With optB88-vdW, we obtain for AuIrS2 in R-3m (remark: without LO-TO splitting) a highest-frequency Γ mode without LO–TO splitting of 438 cm-1.
Calculations on La2YO3 in P-3m1 (+1.2% biaxial strain in the (0001) plane) with DFT (LDA) yield a mean atomic volume of 15.2 Å³ per atom.
With DFT-r2SCAN, we obtain for rhombohedral GeTe (biaxially strained by -2.4% in the (10-10) plane) (remark: without LO-TO splitting) a highest-frequency Γ mode without LO–TO splitting of 163 cm-1. As measured, unstrained GeTe (rhombohedral, R3m) has a highest zone-centre phonon of 122 cm⁻¹ (A1 mode, Raman).
With DFT-PBEsol, we obtain for rock-salt ZnO in Fm-3m (-0.5% uniaxial strain along [001]) a calculated Eg^dir of 2.215 eV. Experimentally, unstrained ZnO (wurtzite, P63mc) has a band gap of 3.37 eV.
Calculations on monoclinic Ga4Te3Se in No. 6 ([100]–[010] shear strain: +3%) with HSE06+D3(BJ) (remark: without LO-TO splitting) yield a highest-frequency Γ mode without LO–TO splitting of 301 cm-1.
Calculations on LaHfCu2 in P4/mmm (on the lattice of LaHfRh2) with DFT-PBEsol yield a resistivity–mean free path product in the basal plane of 7.671 10⁻¹⁶ Ω m² and a ρ0 × λ (∥ c) of 11.63 10⁻¹⁶ Ω m².
With WC, we obtain for monoclinic CsVOBr4 in No. 5 an E_f of -1.47 eV atom⁻¹.
With AM05, we obtain for IrRhPt4Al4 in C2/m a mean atomic volume of 14.9 Å³ per atom.
Calculations on monoclinic Sn2Pt2S7Te in No. 8 with DFT-HSE06 yield a calculated band gap of 1.18 eV.
With PET-OMat-S (machine-learned potential), we obtain for tetragonal La2Cr2O3S2 in No. 139 (remark: not the ground state; without LO-TO splitting) a highest-frequency Γ mode without LO–TO splitting of 512 cm-1.
With SevenNet-0+D3(BJ) (machine-learned potential), we obtain for tetragonal BaTaNO2 in No. 99 a mean atomic volume of 14.1 Å³ per atom.
Calculations on cubic CaAl2La in No. 225 with DFT-PBEsol yield a c44 of 53.96 GPa, a polycrystalline Poisson's ratio ν (Hill average) of 0.225, a longitudinal wave speed cL in a polycrystal of 4.883 km/s, an aggregate shear-wave velocity VS of 2.910 km/s and an elastic Debye temperature θD of 325.5 K.
Calculations on rhombohedral Ta2VCo3 in No. 166 with PET-OMat-S (machine-learned potential) yield an E_f of -0.27 eV atom⁻¹.
Calculations on orthorhombic ZrGeO4 in No. 65 with rigid-ion Morse (force field) yield a K0 of 275 GPa. Experiment gives ZrGeO4 (I41/a) a bulk modulus of 238 GPa (high-pressure angle-dispersive powder X-ray diffraction).
Calculations on rhombohedral Sc2ZnAl3 in No. 166 with DFT-PBEsol yield a mean atomic volume of 17.3 Å³ per atom.
With DFT-PBEsol, we obtain for Mo2PtB2 in Immm (remark: without LO-TO splitting) a highest-frequency Γ mode without LO–TO splitting of 809 cm-1.
With DFT (LDA), we obtain for Li4Ta3NbO12 in Im-3m a mean atomic volume of 12.0 Å³ per atom.
Calculations on cubic CdPb3S4 in No. 221 with BLYP yield a K0 of 48 GPa.
Calculations on cubic ZrV4W in No. 216 (at a pressure of 3 GPa) with PBEsol+DMFT yield a largest lasting magnetic moment of any d shell in the paramagnetic regime of 0.221 Bohr magnetons, an instantaneous d-shell moment (maximum over sites) of 1.876 Bohr magnetons and a quasi-particle mass in units of the bare band mass of 1.186.
Calculations on ST12 Ge (biaxially strained by +1.5% in the (001) plane) with LAK yield a mean atomic volume of 23.1 Å³ per atom. Experiment gives unstrained Ge (P43212) a volume of 20.45 Å³/atom (diffraction).
Calculations on tetragonal K2Na2OSe in No. 99 with Hartree-Fock yield a mean atomic volume of 23.7 Å³ per atom.
Calculations on CdZn3O4 in R3m (-0.8% biaxial strain in the (11-20) plane) with DFT-HSE06 (remark: without LO-TO splitting) yield a highest-frequency Γ mode without LO–TO splitting of 597 cm-1.
With LAK, we obtain for tetragonal CoCuAl2 in No. 123 a mean atomic volume of 12.6 Å³ per atom.
With BLYP, we obtain for orthorhombic NiFe3 in No. 47 a DOS near EF (about ±0.2 eV) of 1.131 states/eV per atom, a ⟨vF⟩ of 2.627 10⁵ m/s, a spin polarization near the Fermi level of -55.90 % and a largest on-site spin moment of 2.503 Bohr magnetons.